We ran r²SCAN on the (001) surface plane of monoclinic thorium molybdenum carbide Th2Mo2C3 (space group C2/m) and found that its work function Φ is 3.83 eV.

When rhombohedral lithium barium magnesium germanide Li2BaMg2Ge2 (space group R-3m) is calculated with r²SCAN+rVV10, the bulk modulus K is 41 GPa.

When monoclinic gallium aluminum telluride Ga2AlTe3 (space group C2/m) is calculated with r²SCAN+rVV10, the cutoff MFP giving half of the total lattice thermal conductivity at 300 K by the BTE with the r2SCAN meta-GGA is 59.4 nm and the fractional four-phonon contribution to the inverse lifetime of heat-carrying phonons at 300 K from Boltzmann transport theory at the r2SCAN level is 8.7 %.

When chalcopyrite InAgS2 (space group I-42d) is calculated with HSEsol (remark: without LO-TO splitting), the highest optical phonon frequency at Γ is 338 cm^-1.

When the (110) surface plane of Heusler InHfPd2 is calculated with LDA, the work function Φ is 4.48 eV.

We ran r²SCAN0 on tetragonal cesium yttrium fluoride Cs3YF6 (space group I4/mmm) and found that its E_f is -3.56 eV per atom.

We ran r²SCAN+rVV10 on monoclinic CdSbP (space group C2) and found that its net spin moment is 0.00 μ_B/atom.

We ran HSE06 on tetragonal La4SrON4 (space group I4) and found that its calculated E_g^dir is 1.47 eV, its calculated density is 6.47 g/cm^3 and its decomposition energy (negative if stable) is 22 meV per atom.

When monoclinic strontium aluminum tantalum oxide SrAlTaO5 (space group C2/c) is calculated with HSE06, the calculated E_g is 5.52 eV.

When the (21-30) surface plane of hexagonal intermetallic Zr5CuBi3 (space group P6_3/mcm) is calculated with r²SCAN, the work function Φ is 3.92 eV.

When tetragonal Ga2TeS2 (space group I4_1md) is calculated with r²SCAN, the optical dielectric constant is 6.01.

We ran r²SCAN on the (11-20) surface plane of hexagonal dysprosium manganese phosphide Dy2Mn12P7 (space group P-6) and found that its surface formation energy is 1.62 J m⁻².

We ran r²SCANh on orthorhombic K3B5O10H2 (space group Fdd2) and found that its E_f is -2.34 eV per atom.

When the (100) surface of NiZn4 (space group P213) (no spin) is calculated with r²SCAN, the work function Φ is 4.37 eV.

When monoclinic LaMg4O10B3 (space group Cm) is calculated with r²SCAN, the volume is 10.6 Å³ per atom.

We ran r²SCAN on tetragonal barium calcium telluride BaCaTe4 (space group P4/nbm) and found that its volume is 35.4 Å³ per atom.

When the (211) surface plane of cubic intermetallic ZrTiW4 (space group F-43m) is calculated with r²SCAN, the surface formation energy is 3.23 J m⁻².

We ran r²SCAN with independent particles and G0W0's gap, at long wavelengths on Sc3Al5O12 (space group Ia-3d) (gap: G0W0, wavelength: 193, thickness: 500) and found that its independent-particle refractive index in the long-wavelength limit is 1.785 and its static birefringence Δn (IPA) is 0.000.

We ran r²SCAN with the gap of HSE06, with independent particles on orthorhombic perovskite TiCdO3 (space group Pnma) and found that its extinction coefficient k of the film at 532 nm is 0.00 and its film n at 532 nm is 2.49.

When the (102) surface of Y2Te3 (space group Fddd) is calculated with r²SCAN, the surface formation energy is 0.48 J m⁻².

We ran r²SCAN on orthorhombic vanadium arsenide VAs (space group Cmcm) and found that its E_f is -0.66 eV per atom.

We ran r²SCAN on Ca4MnO5 (space group R-3m) and found that its E_f is -2.93 eV per atom.

When tetragonal calcium mercury zinc oxide CaHgZn2O4 (space group I-42m) is calculated with r²SCAN, the volume is 14.3 Å³ per atom.

We ran r²SCAN on the (001) surface plane of monoclinic neodymium rhodium antimonide Nd3Rh7Sb4 (space group C2/m) and found that its surface formation energy is 1.11 J m⁻².

We ran AMSET without the carriers' screening of phonons (r²SCAN's bands fitted to HSE06's, with spin-orbit coupling) on zinc-blende AlAs (space group F-43m) and found that its μ_e (AMSET, 600 K) is 123 cm2/V·s, its AMSET power factor at 600 K and optimal electron doping is 26.2 μW/(cm K²), its n-type Seebeck coefficient S (10¹⁹ cm⁻³, 600 K, AMSET) is -344 uV/K, its peak n-type ZT at 600 K with an assumed lattice thermal conductivity is 0.93, its μ_e (AMSET, 600 K, second-best axis) is 123 cm2/V·s and its inverse electron lifetime due to polar phonons in the impurity-free crystal at 600 K is 36.8 per ps.

We ran r²SCAN on Hf2ZrN (space group Cmmm) and found that its E_f is -1.04 eV per atom.

We ran r²SCAN+rVV10 on monoclinic AgBSe2 (space group C2) and found that its E_f is -0.13 eV per atom.

When ScInO3 (space group R-3) is calculated with G0W0 from r²SCAN, the G0W0 Fermi surface complexity factor for holes is 9.2, the single-shot GW effective mass of holes in the lightest direction is 2.30 m_0, the maximum directional hole effective mass (G₀W₀) is 2.37 m_0, the assured G₀W₀ valence-band complexity factor is 7.3 and the assured G0W0 hole DOS effective mass is 7.30 m_0.

When the (112) surface plane of tetragonal intermetallic TcCo2Ga4 (space group P4/mmm) is calculated with r²SCAN, the work function Φ is 4.67 eV.

When monoclinic sodium manganese bromide NaMn3Br8 (space group C2/m) is calculated with r²SCAN+U+rVV10, the calculated E_g is 0.00 eV.

In the lab, Na3MgHP2O8 (P-1) shows a volume of 10.91 Å³/atom (293 K, diffraction). When Na3MgHP2O8 (space group P-1) is calculated with r²SCAN+rVV10, the volume is 10.7 Å³ per atom.

When rhombohedral Hf2CN (space group R-3m) is calculated with derived from Eliashberg theory (on r²SCAN's linear response, with PBEsol's spin-orbit correction), the defect-free depairing current density j_dp is 13.8 MA/cm².